Simulation summary

Task: estimate the LAK result for Ti3Sr2BaO9 in P-3m1 (remark: doubtful: it includes the strain energy of another functional's geometry).
Answer: ΔE_mix vs. Pm-3m BaTiO3 and Pm-3m SrTiO3 5.288 meV atom⁻¹

Task: estimate the GGA-PBEsol result for neutral Cu at an interstitial site in ilmenite-type NbLiO3 in R-3 (cell size N_atoms = 40).
Answer: max. displacement of host atoms 0.361 Å

Task: estimate the GGA-PBEsol result for ordered Hf0.75Zr0.25NbN2 in P-6m2.
Answer: electronic DOS in a window of about ±0.4 eV centered on the Fermi energy 0.356 states/eV per atom and ΔE_mix vs. P-6m2 HfNbN2 and P-6m2 ZrNbN2 0.093 meV atom⁻¹

Q: What does LDA give for ordered Sc0.75In0.125Ga0.125N in Immm?
A: The electron effective mass is 0.23 m₀.

Task: estimate the GGA-PBEsol result for a neutral Ag vacancy in KAgBr2 in P-3m1 (36-atom cell).
Answer: calculated largest spacing between adjacent energy levels near the Fermi level 2.296 eV and calculated HOMO-LUMO gap 0.000 eV

Task: estimate the PBEsol+D3 result for neutral Cu at an interstitial site in Al2Ga2GeO8 in C2/m (26-atom simulation cell, with respect to the elemental phases) (remark: doubtful: it includes the strain energy of another functional's geometry).
Answer: E_f 2.58 eV

Task: estimate the vdW-DF result for ordered Al0.25Ga0.75P0.5As0.5 in Pm.
Answer: formation energy per atom -0.46 eV atom⁻¹

Q: What does HSE give for the (11-20) facet of rosiaite-type SrSb2O6 (t_film = 8.0 Å)?
A: The electron affinity χ is 4.85 eV.

Task: estimate the vdW-DF2 result for a 2D form of 1T-HfS2 (1 layer thick).
Answer: IP 6.79 eV

Q: What does LDA give for a sheet of 1T-VTe2 in P-3m1 (1 layer) (remark: doubtful: it includes the strain energy of another functional's geometry)?
A: The formation energy per atom is -0.24 eV atom⁻¹.

Task: estimate the HSE06@PBE result for HfO2 in Pca2_1.
Answer: calculated minimum direct band gap 6.581 eV
When HfO2 (monoclinic, P21/c) is measured, the smallest direct gap is 5.61 eV (powder, 300 K, diffuse reflectance).

Q: What does HSE06@PBE give for a neutral missing Sn atom in ordered Sn0.5Ge0.5S2 in P3m1 (cell size N_atoms = 24)?
A: The calculated largest spacing between adjacent energy levels near the Fermi level is 0.842 eV and the calculated HOMO-LUMO gap is 0.842 eV.

Task: estimate the LDA result for AsP in R3m.
Answer: average volume per atom 17.9 Å3/atom

Q: What does GGA-PBE give for ordered PbS0.5Se0.5 in R-3m?
A: The average volume per atom is 28.4 Å3/atom.

Task: estimate the r²SCAN result for P at the Ge position (site 1 of 5) in ordered Sn0.25Ge0.625Si0.125 in P3m1 (5% P doping).
Answer: cell parameter a 4.129 Å, c-axis lattice parameter 13.68 Å, ⟨d⟩ from the doped site to its 4 NNs 2.544 Å and relative change in mean atomic volume -0.466 %

Q: What does CHGNet 0.3.0 (machine-learned potential) give for the (11-20) facet of NiRu in R-3m (t_film = 6.5 Å)?
A: The surface formation energy is 1.88 J/m^2.